Simulation summary

With r²SCAN, we obtain for the (010) surface of CoAl₆ [Immm, no. 71] (9.4 Å film) a density of states N(E) averaged over approximately EF ± 0.2 eV of 0.478 states/eV per atom.
In experiments on bulk AlSb (F-43m), the band gap is 1.6 eV. Calculations on the (110) surface of AlSb (aluminum antimonide) [Cmcm, no. 63] (8.4 Å film) with DFT-LDA yield a calculated bandgap energy of 0.0 eV.
In experiments on bulk BaNi2As2 (C2/m), the band gap is 0 eV (a metal, no gap). With GGA-PBEsol, we obtain for the (110) surface of BaNi2As2 [C2/m] (11.8 Å film) a calculated bandgap energy of 0.0 eV.
With GGA-PBEsol, we obtain for ordered PdTe₀.₅Se₁.₅ [P2₁, no. 4] a density of states N(E) averaged over approximately EF ± 0.4 eV of 0.562 states/eV per atom and an E_mix (ref. PdSe₂ and PdTe₂, both Pa3̄) of 9.275 meV/atom.
Calculations on a substitutional Si impurity at the As site in Hf₃As₂S₃ [P6̄2m, no. 189] (1 in 6) with GGA-PBE yield a length of lattice vector a of 7.172 Å, a lattice parameter c of 3.674 Å, an average distance from the impurity site to the 6 nearest atoms of 2.855 Å and a relative change in volume per atom of -0.585 %.
With r²SCAN, we obtain for a (110)-oriented slab of VCoSi (about 12 Å thick (on the ordered crystal's own axes)) an EA of 4.4 eV.
Calculations on a neutral In-on-Sc antisite (site 2 of 2) in Sc3InN4 [I4/mmm] (32-atom cell) with DFT-LDA yield a calculated largest gap near EF of 0.520 eV and a calculated energy gap between occupied and unoccupied states of 0.520 eV.
With PBE+D3(BJ), we obtain for a 2D slab of YInCl₂ [R3m, no. 160] (3 layers) a mean nearest-neighbor separation of 2.748 Å, a vertical distance between the top and bottom atoms of 24.09 Å and a mean spacing of neighbouring layers of 9.026 Å.
Calculations on a neutral Ga vacancy in InGaPAs [R3m] (28-atom cell, from the pure elements) with SevenNet-0+D3(BJ) (machine-learned potential) yield a formation enthalpy of 2.2 eV.
Calculations on the (100) surface of InAl₂P₃ [Imm2, no. 44] (4.0 Å film) with r²SCAN yield an EA of 3.6 eV.
Calculations on a substitutional Cl impurity at the S site in HfSnSSe₃ [P3m1, no. 156] (1 in 4) with PBE+D3(BJ) yield a substitution energy E_sub of -0.3 eV.
With r²SCAN+D3(BJ), we obtain for the (001) surface of α-cristobalite-like carbon dioxide [P4₁2₁2, no. 92] (4.2 Å film) a surface energy σ of -0.5 J m⁻².
Calculations on a sheet of La2O2Bi2Se3S with GGA-PBE yield a mh* (harmonic average over directions) of 0.147 mₑ.
With PBE+D4, we obtain for the (11-20) surface of GaAlN2 [P3m1] (6.3 Å film) (remark: doubtful: it includes the strain energy of another functional's geometry) a surface energy σ of 2.4 J m⁻².
With HSE03, we obtain for the (112̄0) surface of In₂NP [P3m1, no. 156] (3.9 Å film) an EA of 3.6 eV.
With r²SCAN, we obtain for Mo2Pt4NiSi5 [Pm] an average distance between Mo and its 7 nearest neighbours of 2.544 Å.
Calculations on the (100) surface of MoMn [Cmmm, no. 65] (7.8 Å film) with GGA-PBE yield a net magnetic moment μ of 1.0 μ_B/atom.
Calculations on a neutral vacant Y site in YAlO₃ (yttrium orthoaluminate) [Imma, no. 74] (40-atom cell, from the pure elements) with GGA-PBEsol yield a formation enthalpy of 12.9 eV.
Calculations on the (100) surface of CdHgZnTe3 [Imm2] (6.7 Å film) with GGA-PBEsol yield an EA of 3.9 eV.
Calculations on ordered Hf₀.₅Ti₀.₅Se₂ [C2/m, no. 12] with PBE+D3(BJ) yield a density of states N(E) averaged over approximately EF ± 0.4 eV of 0.243 states/eV per atom.
With r²SCAN, we obtain for Hf₅CN₄ [R3̄m, no. 166] a length of lattice vector a of 3.212 Å and a lattice parameter c of 39.23 Å.
Experimentally, Ga0.25Al0.75N (alloy, wurtzite, P63mc) has a band gap of 5.25 eV (film, 300 K, deep-UV photoluminescence). Calculations on the (112̄0) surface of ordered Ga₀.₂₅Al₀.₇₅N [P3m1, no. 156] (7.9 Å film) with HSE06@PBE yield a calculated bandgap energy of 3.6 eV.
As measured, GaSb (F-43m) has an ionisation energy of 4.76 eV. Calculations on the (101̄0) surface of wurtzite gallium antimonide [P6₃mc, no. 186] (3.8 Å film) with GGA-PBE yield an ionization potential (IP) of 4.9 eV.
With r²SCAN, we obtain for the (101̄0) surface of Hf₂ZrCN₂ [P3̄m1, no. 164] (11.3 Å film) a work function Φ of 3.8 eV.
Calculations on the (112̄0) surface of ordered In₀.₅Ga₀.₅Sb [P3m1, no. 156] (4.5 Å film) with GGA-PBEsol yield a mean nearest-neighbor separation of 2.649 Å, a z_max − z_min of the slab's atomic positions of 3.028 Å and a shortest interatomic distance of 2.605 Å.
Calculations on neutral Cr on the B site in orthorhombic chromium monoboride (24-atom cell, Cr-rich) with r²SCAN yield a formation enthalpy of 4.2 eV.
With GGA-PBEsol, we obtain for BaMoAsPO₈ [Cm, no. 8] a heat of formation of -2.1 eV atom⁻¹.
With PET-OMat-S (machine-learned potential), we obtain for a neutral vacant Al site (site 2 of 2) in C14 zirconium dialuminide [P6₃/mmc, no. 194] (36-atom cell, Al-rich) a formation enthalpy of 1.8 eV.
With GGA-PBEsol, we obtain for CaRh₂O₄ [Fd3̄m, no. 227] a calculated bandgap energy of 1.1 eV.
With PBEsol+D3, we obtain for the (010) surface of ordered GaP₀.₄As₀.₆ [Cm, no. 8] (5.9 Å film) (remark: doubtful: it includes the strain energy of another functional's geometry) a surface energy σ of 1.0 J m⁻².
Calculations on a neutral vacant N site in WTiN₂ [P3̄m1, no. 164] (36-atom cell, from the pure elements) with r²SCAN (remark: doubtful: it includes the strain energy of another functional's geometry) yield a formation enthalpy of 3.5 eV.
With PBEsol+D3(BJ), we obtain for a substitutional Ag impurity at the Mg site (site 2 of 2) in ordered Mg₂Ge₀.₅Sn₀.₅O₄ [P3m1, no. 156] (1 in 8) (remark: doubtful: it includes the strain energy of another functional's geometry) a substitution energy E_sub of 6.5 eV.